Simulation summary

NbAs in I41md; DFT (PBE); lattice constant a 3.473 Å; lattice constant c 11.75 Å; vs observed: a = 3.454, c = 11.684 Å (tetragonal, powder, 300 K, synchrotron XRD)
WReSe4 in Cm; PBE+D3(BJ); energy of formation -0.3 eV/atom
rock salt CsCl, (001) face, thickness t = 3.5 Å; rVV10 (remark: doubtful: it includes the strain energy of another functional's geometry); surface energy 0.2 J/m2
TaIrCo2 in P4/mmm, Ti substituting for Ta, 25% Ti; r2SCAN meta-GGA; density of states within about 0.4 eV of the Fermi level 0.744 states/eV per atom
YInSc3N5 in Cm; DFT (PBEsol); hole mass (harmonic mean over directions) 0.533 m_e; energy of mixing from Y2Sc3N5 and In2Sc3N5 in the C2/m structure -3.073 meV/atom
ordered Ge0.25Si0.75 in Pmc21, (010) face, 20.1 Å layer with hydrogen surface passivation; HSE06@PBE; computed smallest direct gap 1.193 eV
ordered In0.5Ga0.25Al0.25N in I-4; RPBE; computed widest gap near the Fermi level 0.917 eV; computed gap between filled and empty levels 0.917 eV
tetragonal GeS2 in I-42d, (110) surface, 7.9 Å film; rev-vdW-DF2; ionization energy 6.3 eV
Zr4CrN5 in Immm, neutral point defect V_Zr (site 2 of 2), 30-atom cell, chemical potentials of the pure elements; r2SCAN meta-GGA (remark: doubtful: it includes the strain energy of another functional's geometry); defect formation energy 3.3 eV
InAlS2O in C2; DFT (PBEsol); energy of mixing from InAlO3 and InAlS3 in the R32 structure 114.6 meV/atom
ordered In0.5Ga0.5P0.75As0.25 in R3m, (11-20) face, thickness t = 4.1 Å; PBE+D3; electron affinity 3.7 eV
YInSc2N4 in Pmm2; B3PW91; computed band gap 2.2 eV
In3As2Sb in I-4m2, (100) surface, 4.4 Å film; PW91 (remark: doubtful: it includes the strain energy of another functional's geometry); surface energy 0.3 J/m2
CrGaS2Br2 in Pmm2, 2D sheet, 2L; rev-vdW-DF2 (remark: doubtful); electron affinity 5.6 eV
stumpflite (PtSb), (10-10) face, thickness t = 7.3 Å; vdW-DF-C09; work function 4.7 eV
FePdNi in Imm2, (010) face, thickness t = 5.3 Å; BLYP; density of states within about 0.2 eV of the Fermi level 1.160 states/eV per atom; spin polarisation near the Fermi level -71.71 %; largest spin moment on one atom 3.145 μB
1T-PtSe2 in P-3m1; DFT (PBE); density of states within about 0.2 eV of the Fermi level 0.233 states/eV per atom
WTi5C6 in C2/m, (100) face, thickness t = 12.8 Å; DFT-LDA; density of states within about 0.2 eV of the Fermi level 0.242 states/eV per atom
Ga6Te3SeS2, 2D sheet; DFT (PBE); energy of mixing from Ga2TeSe and Ga2TeS as such sheets 0.701 meV/atom
SrCuSb in P63/mmc, neutral point defect Sr_Sb, 24-atom cell, chemical potentials of the pure elements; SevenNet-l3i5 (machine-learned potential); defect formation energy 3.5 eV
TaWMo2 in Fm-3m, (110) face, thickness t = 6.8 Å; DFT (PBEsol); density of states within about 0.2 eV of the Fermi level 1.099 states/eV per atom
beta-Mg2P2O7, neutral point defect V_O (site 2 of 3), 33-atom simulation cell; DFT (PBEsol); computed widest gap near the Fermi level 5.094 eV; computed gap between filled and empty levels 5.094 eV
SnPbSe2, sheet; DFT (PBE); ionization energy 4.1 eV
α-SnO; DFT-LDA; volume 17 Å³/atom; vs observed: volume 17.46 Å³/atom (diffraction)